Computed values

We ran PET-OMAD-S (machine-learned potential) on Ta$_2$SiGe in P2/m and found that its formation energy is -0.2 eV/atom. We ran DFT-LDA on monoclinic Zn2Rb2OSeS in Cm (remark: doubtful: it includes the strain energy of another functional's geometry) and found that its formation energy is -1.2 eV/atom. We ran PET-OMat-S+D3(BJ) (machine-learned potential) on Sr$_2$Ca$_2$IBr$_7$ in Cm and found that its formation energy is -2.3 eV/atom. When NbMo$_2$Ir in Ama2 is calculated with vdW-DF-cx, the density of states within about 0.2 eV of the Fermi level is 1.072 states/eV per atom. We ran PET-MAD-S 1.6 (machine-learned potential) on Zn7Se3Te4 in R3m and found that its shear modulus (Hill average) is 26.56 GPa, its Young's modulus (Hill average) is 68.00 GPa, its elastic constant C11 is 91.41 GPa, its elastic constant C12 is 33.23 GPa, its elastic constant C13 is 28.50 GPa and its elastic constant C33 is 100.8 GPa. We ran r²SCAN on Ga$_2$B$_2$AsSb$_3$ in R3m (remark: doubtful: the gap is so narrow that the bands may be crossed or inverted) and found that its calculated band gap is 0.1 eV. When Na$_2$TlNbO$_4$ in I-42m (under biaxial strain of -3% in the (001) plane) is calculated with GGA-PBEsol, the lowest optical phonon at the zone centre (negative if imaginary) is 42.29 cm⁻¹, the mean electronic relative permittivity is 3.884, the long-wavelength refractive index (mean over directions) is 1.971 and the birefringence (extraordinary less ordinary index) is -0.105. When PtN$_2$ in Pa-3 (-1.5% [001] uniaxial strain) is calculated with GGA-PBEsol (remark: without LO-TO splitting), the highest zone-center phonon is 927 cm-1. In the lab, unstrained PtN2 (Pa-3) shows a highest zone-centre phonon of 891 cm⁻¹ (Raman). We ran GGA-PBEsol on Hf$_2$TaAlC$_4$ in Pmmm (remark: without LO-TO splitting) and found that its highest zone-center phonon is 720 cm-1. We ran GGA-PBEsol on Ta3Cr2MoCo3Pt3 in P-1 and found that its mean distance from Cr to its 12 nearest neighbours is 2.677 Å. We ran SevenNet-0 (machine-learned potential) on Ta$_4$AlW$_5$ in P4/mmm (under biaxial strain of +1% in the (001) plane) and found that its energy relative to the unstrained cell is 1.939 meV/atom and its mean in-plane stress, positive in tension is 1.891 GPa. We ran GGA-PBEsol on BaCaSe$_6$ in Amm2 and found that its calculated band gap is 0.0 eV. We ran r²SCAN on Ta2Mo2CN in Imm2 and found that its electron-phonon coupling constant λ is 0.539 and its electrons' mean free path at 300 K is 4.437 nm. We ran rVV10 on HfCu$_3$ in Pm-3m and found that its formation energy is 0.1 eV/atom. When SrSnTe$_2$ in R-3m is calculated with PET-MAD-S 1.6 (machine-learned potential), the volume is 35 Å³/atom. We ran PET-OMAD-S (machine-learned potential) on SiGe$_9$ in I-4m2 (+1.6% [110] uniaxial strain) and found that its lowest optical phonon at the zone centre (negative if imaginary) is 60.18 cm⁻¹. We ran MACE-MPA-0 (machine-learned potential) on LaAu2Pb2 in I4/mmm (remark: doubtful: it relaxed to a cell whose proportions differ from the given one's by over 8%) and found that its formation energy is -0.3 eV/atom. When ZrO$_2$ in Pca2$_1$ (+1.2% shear deformation between [001] and [010]) is calculated with GGA-PBEsol, the energy relative to the unstrained cell is 0.415 meV/atom and the shear stress is 0.987 GPa. We ran PET-MAD-S 1.6 (machine-learned potential) on Pb$_7$Se$_5$Te$_2$ in R-3m and found that its lowest optical phonon at the zone centre (negative if imaginary) is 20.79 cm⁻¹. We ran DFT-LDA on ZrNi$_6$Al in P4/mmm and found that its density of states within about 0.2 eV of the Fermi level is 0.736 states/eV per atom. When Mg$_2$HgZn$_3$Te$_6$ in P3m1 (lattice fixed to that of Cd$_2$HgZn$_3$Te$_6$) is calculated with PBEsol0, the calculated smallest direct gap is 1.932 eV. When RbHS in P2$_1$/m is calculated with r2SCAN+D4, the volume is 26 Å³/atom. We ran PET-OMat-S (machine-learned potential) on TiRhPdCu in Pmmm and found that its bulk modulus is 183 GPa. When FrBa$_2$F$_5$ in I4/mmm (lattice fixed to that of FrPb$_2$F$_5$) is calculated with HSE, the calculated band gap is 7.6 eV.